First-principles data

- Ga2AlSbAs2 (P3m1): RPBE calculated band gap E$_g$ 0.00 eV
- monoclinic LiYO$_2$: PBEsol calculated band gap E$_g$ 4.22 eV
- ordered ZnS$_{0.5}$Se$_{0.5}$ (Cm), (010) slab, 5.8 Å thick layer: PBE calculated band gap E$_g$ 2.42 eV
- Ta3SbN4O4 (Cm): HSE06@PBE calculated band gap E$_g$ 3.42 eV
- SnMgO$_2$, free-standing 2D crystal: r²SCAN calculated band gap E$_g$ 2.85 eV
- Zn$_6$P$_3$Br$_2$Cl (P31m): LDA calculated band gap E$_g$ 0.00 eV
- Ga$_3$P$_2$As (P3m1): PBEsol calculated band gap E$_g$ 1.19 eV
- MnNiZn$_2$ (P4/mmm): PBEsol calculated band gap E$_g$ 0.00 eV
- Pt4SeS7 (P3m1), sheet, 2 layers: revTPSS calculated band gap E$_g$ 0.96 eV
- ordered Cd$_{0.75}$Zn$_{0.25}$Se (Cm), (010) slab, 6.3 Å thick layer: PBEsol+D3(BJ) calculated band gap E$_g$ 2.07 eV
- Cd$_2$PCl (P3m1), (11$\bar{2}$0) slab, 4.3 Å thick layer: LDA calculated band gap E$_g$ 1.72 eV
- NiAuCu$_2$In$_2$ (P3m1), (11$\bar{2}$0) slab, 6.6 Å thick layer: LDA calculated band gap E$_g$ 0.00 eV
- Cs2AgBiI6 (Fm-3m): HSE06@PBE calculated band gap E$_g$ 1.32 eV
- InGaNAs (P3m1), (11-20) surface, 7.6 Å film: PBE+D3(BJ) calculated band gap E$_g$ 0.53 eV
- ordered Mg$_{0.5}$Cd$_{0.5}$S$_{0.5}$Se$_{0.5}$ (R3m): HSE06 calculated band gap E$_g$ 2.77 eV
- PtCu, (11$\bar{2}$0) surface slab, ≈10-Å-thick layer, film plane {110} in the underlying cubic frame: r²SCAN calculated band gap E$_g$ 0.00 eV
- LaPtGe (I41md), (110) surface, 4.6 Å film: PBEsol calculated band gap E$_g$ 0.00 eV; vs observed: bulk LaPtGe (tI12 (LaPtSi type), I41md): band gap 0 eV (a metal, no gap)
- As$_2$Se$_2$S (C2/m): HSE06+D3(BJ) calculated band gap E$_g$ 1.01 eV; vs observed: As2Se2S (amorphous): optical gap 1.94 eV
- InBr (Cmcm): revTPSS calculated band gap E$_g$ 1.01 eV; vs observed: band gap 2.13 eV (an indirect exciton gap, at 2 K, by wavelength-modulated absorption, on a single crystal)
- SiO$_2$ (Pna2$_1$): PBEsol calculated band gap E$_g$ 5.69 eV; vs observed: SiO2 (hexagonal, P3121): band gap 8.9 eV (direct)
- ordered Sc$_{0.5}$Al$_{0.5}$N (P$\bar{4}$m2): revTPSS calculated band gap E$_g$ 2.02 eV
- B$_2$O$_3$ (R$\bar{3}$c): HSE06@PBE calculated band gap E$_g$ 6.69 eV; vs observed: B2O3 (amorphous): optical gap 7.2 eV (UV absorption edge)
- CuZn (R$\bar{3}$m): PBE calculated band gap E$_g$ 0.00 eV; vs observed: CuZn (Pm-3m): band gap 0 eV (metallic, no gap)
- Sb$_2$S$_3$ (Pnma), free-standing 2D crystal, 1 ML: HSE06@PBE (remark: doubtful: the step to a band edge, which was taken from another method's bands, may not hold here) calculated band gap E$_g$ 1.79 eV; vs observed: bulk Sb2S3 (stibnite, orthorhombic, Pnma): band gap 1.71 eV (powder, UV-vis reflectance)